DFT results

silicon sesquioxide (Si<sub>2</sub>O<sub>3</sub>) [#167] / DFT (r2SCAN) / V/N 15.3 Å³/atom
K3TaO4 [Pmn21] / DFT (r2SCAN) / V/N 21.6 Å³/atom
Ca3Pd12Ag [Im-3m] / DFT (r2SCAN) / V/N 16.7 Å³/atom
Cu<sub>2</sub>MoNi<sub>4</sub>Pb [#119] / DFT (r2SCAN) / V/N 14.0 Å³/atom
Mo<sub>2</sub>STe<sub>3</sub> [#187] / r²SCAN+rVV10 / V/N 23.5 Å³/atom
ZrW2O6 [P21/c] / DFT (r2SCAN) / V/N 11.7 Å³/atom
Ag<sub>2</sub>CaCl<sub>8</sub>Sn<sub>2</sub> [#34] / r²SCAN+rVV10 / V/N 26.9 Å³/atom
Au<sub>2</sub>B<sub>2</sub>LuNaPt<sub>6</sub> [#191] / DFT (r2SCAN) / V/N 16.4 Å³/atom
HoMn<sub>2</sub>O<sub>4</sub> [#10] / r²SCAN+U / V/N 12.7 Å³/atom
Li<sub>3</sub>NO<sub>3</sub>SiSr [#2] / DFT (r2SCAN) / V/N 10.9 Å³/atom
AsFe<sub>2</sub>O<sub>8</sub>V [#38] / r²SCAN+U / V/N 11.8 Å³/atom
rutile hafnium oxide / r²SCAN+U / V/N 12.6 Å³/atom [expt.: HfO2 (P21/c): volume 11.53 Å³/atom (diffraction)]
Al<sub>2</sub>Li<sub>2</sub>O<sub>12</sub>Si<sub>3</sub>Ti [#4] / DFT (r2SCAN) / V/N 10.7 Å³/atom
BaLa<sub>3</sub>Sb<sub>3</sub> [#161] / DFT (r2SCAN) / V/N 34.7 Å³/atom
Ga<sub>2</sub>N [#8] / DFT (r2SCAN) / V/N 14.0 Å³/atom
As<sub>24</sub>BeMg<sub>15</sub>P<sub>8</sub>Si<sub>15</sub>Sn [#1] / r²SCANh / V/N 22.6 Å³/atom
C<sub>2</sub>NbRe<sub>2</sub> [#166] / DFT (r2SCAN) / V/N 11.5 Å³/atom
Al<sub>3</sub>S<sub>6</sub>Y [#146] / r²SCANh / V/N 19.1 Å³/atom
H<sub>2</sub>O<sub>15</sub>Zr<sub>8</sub> [#25] / DFT (r2SCAN) / V/N 10.9 Å³/atom
C<sub>40</sub>Si<sub>39</sub>Ti [#6] / DFT (r2SCAN) / V/N 10.4 Å³/atom
Bi<sub>2</sub>C<sub>3</sub>Ti<sub>4</sub> [#164] / DFT (r2SCAN) / V/N 15.7 Å³/atom
B<sub>8</sub>O<sub>2</sub>RbSc<sub>4</sub>Ti [#166] / r²SCAN+rVV10 / V/N 10.8 Å³/atom
LaLiMg<sub>3</sub>N<sub>4</sub>Sr [#12] / DFT (r2SCAN) / V/N 14.0 Å³/atom
Sr2ZnUO6 [P21/c] / DFT (r2SCAN) / V/N 13.8 Å³/atom
Ir4Si5 [P21/m] / DFT (r2SCAN) / V/N 14.5 Å³/atom
Au<sub>2</sub>MgPb<sub>4</sub>Pt<sub>4</sub>SnZr<sub>4</sub> [#82] / r²SCAN+rVV10 / V/N 21.7 Å³/atom
Ni6Pd5Ge6 [Cmm2] / DFT (r2SCAN) / V/N 14.1 Å³/atom
Sn<sub>4</sub>TiZr [#22] / r²SCAN+rVV10 / V/N 21.6 Å³/atom
Ti16Ta16CuC15N16 [R3m], no spin / DFT (r2SCAN) / V/N 10.5 Å³/atom
S<sub>4</sub>TaZr [#10] / r²SCAN+D4 / V/N 21.3 Å³/atom
hexagonal molybdenum ditelluride / optB86b-vdW / V/N 25.3 Å³/atom [expt.: volume 24.96 Å³/atom (diffraction)]
La7Cu8GaO16 [C2/m] / r²SCANh / V/N 17.0 Å³/atom